We ran HSE06 on post-perovskite F3MgNa and found that its computed VBM–CBM gap is 9.10 eV.
We ran r2SCAN on N3Na3W in Cmc2_1, #36 and found that its magnetic moment per atom is 0.00 μB/atom.
When HoKS2 in R-3m, #166 is calculated with HSE06 (remark: 4f levels left out), the computed VBM–CBM gap is 3.15 eV.
When BiIS in P3m1, #156 is calculated with rev-vdW-DF2, the enthalpy of formation is -0.42 eV atom⁻¹. In experiments on BiIS (Pnma), the formation enthalpy is -116.3 kJ/mol (powder, 298 K, decomposition pressure measurements).
When F6MnTi in R-3, #148 is calculated with r2SCAN, the mass density is 3.27 g/cm^3, the E_hull (compound itself excluded from the hull) is -69 meV atom⁻¹ and the atomization energy per atom is 5.07 eV atom⁻¹. Experimentally, F6MnTi (VF3 type, R-3c) has a density of 3.09 g/cm³ (powder, X-ray density).
We ran PBE on spinel LiS4Ti2 and found that its maximum local magnetic moment is 0.26 μB, its net magnetization is 0.06 T, its absolute value of the spin polarization at EF is 38 % and its ferromagnetic stabilization energy relative to the lowest competing magnetic order is 3 meV per magnetic atom.
When AgSe3Ta in Pnma, #62 is calculated with HSE06, the computed minimum direct energy gap is 0.81 eV.
We ran r2SCAN on LuMg2N4Ta in P2/c, #13 and found that its mass density is 8.56 g/cm^3 and its atomization energy per atom is 5.84 eV atom⁻¹.
We ran HSE06 on Cl3CsHg2 in P4/mmm, #123 and found that its enthalpy of formation is -1.06 eV atom⁻¹.
When Cd4Mn2Sb2Te3 in P3m1, #156 is calculated with r²SCAN+rVV10, the maximum local magnetic moment is 4.29 μB, the net magnetization is 0.00 T, the absolute value of the spin polarization at EF is 13 % and the ferromagnetic stabilization energy relative to the lowest competing magnetic order is -195 meV per magnetic atom.
We ran r2SCAN on Ge3Ni2Ta5 in Cmc2_1, #36 and found that its average volume per atom is 15.4 Å3/atom.
We ran r2SCAN on BGa2H12Li3 in C2, #5 and found that its computed VBM–CBM gap is 5.59 eV.
We ran HSE06 on Li2N2Sn in P-3m1, #164 and found that its enthalpy of formation is -0.26 eV atom⁻¹.
We ran PBE+U on Ba2NbNiO6 in R-3m, #166 and found that its enthalpy of formation is -2.65 eV atom⁻¹.
When As2Fe2K in I4/mmm, #139 is calculated with PBE, the maximum local magnetic moment is 2.08 μB, the net magnetization is 0.00 T, the absolute value of the spin polarization at EF is 0.0 % and the ferromagnetic stabilization energy relative to the lowest competing magnetic order is -37 meV per magnetic atom.
We ran r²SCAN+U on Li4CuNi3O8 in C2/m and found that its computed VBM–CBM gap is 0.38 eV.
We ran r²SCAN+U on Ag3F14Ti2 in P-1, #2 and found that its mass density is 3.52 g/cm^3, its E_hull (compound itself excluded from the hull) is 49 meV atom⁻¹ and its N(EF) is 0.05 per eV per atom.
When AsCu2Mn2P in C222, #21 is calculated with r2SCAN, the average volume per atom is 15.5 Å3/atom.
When FeO in P4_2/mmc, #131 is calculated with r²SCAN+U, the mass density is 4.90 g/cm^3 and the E_hull (compound itself excluded from the hull) is 65 meV atom⁻¹. In experiments on FeO (wustite, Fm-3m), the density is 5.86 g/cm³.
We ran PBE on ErInPd2 in Fm-3m, #225 and found that its mass density is 10.64 g/cm^3, its E_hull (compound itself excluded from the hull) is -34 meV atom⁻¹ and its N(EF) is 0.49 per eV per atom.
When AlO8RbW2 in P-1, #2 is calculated with HSE06, the computed minimum direct energy gap is 5.67 eV.
When Br5Li4Rb in P2_1, #4 is calculated with r²SCAN+rVV10, the magnetic moment per atom is 0.00 μB/atom.
When VBO3 in C2/c is calculated with PBE, the computed minimum direct energy gap is 0.35 eV.
When Hf4O9Sr in I-4, #82 is calculated with HSE06, the computed minimum direct energy gap is 5.81 eV.
We ran r²SCAN+rVV10 on AlI6Sb in C2/m, #12 and found that its average volume per atom is 42.2 Å3/atom. When AlI6Sb (C2/m) is measured, the volume is 43.04 Å³/atom (diffraction).
When brownmillerite Co2La2O5 is calculated with r²SCAN+U, the max. AM spin splitting is 0.13 eV, the average AM spin splitting is 0.020 eV and the energy gain of the most stable altermagnetic configuration over the lowest non-altermagnetic one is 6.3 meV per magnetic atom.
When LaMgZn2 in Fm-3m, #225 is calculated with r2SCAN, the shear modulus G is 33.4 GPa and the Young modulus is 84 GPa.
We ran a fit to the RPA's screening (on r²SCAN's bands) on In2Se2Te in P6_1, #169 and found that its screening parameter μ is 1.14 Å⁻¹.
We ran r²SCAN+U on Ca2Fe2O5 in Pmc2_1, #26 and found that its maximum local magnetic moment is 3.84 μB, its net magnetization is 0.00 T and its ferromagnetic stabilization energy relative to the lowest competing magnetic order is -238.6 meV per magnetic atom. When Ca2Fe2O5 (Pnma) is measured, the ordered moment is 4.5 μB (for Fe, 4.2 K).
When I3KrMo in P-6m2, #187 is calculated with r²SCAN+rVV10, the mass density is 4.91 g/cm^3, the E_hull (compound itself excluded from the hull) is 10 meV atom⁻¹ and the atomization energy per atom is 2.39 eV atom⁻¹.
When Ba7O12 in Cmcm, #63 is calculated with derived from G0W0@HSE06, the band gap increase from HSE06 to G0W0 is 1.19 eV.
We ran r2SCAN on F6Mn2Na in Pmn2_1, #31 and found that its maximum local magnetic moment is 3.79 μB, its net magnetization is 0.90 T, its absolute value of the spin polarization at EF is 100 % and its ferromagnetic stabilization energy relative to the lowest competing magnetic order is 32 meV per magnetic atom.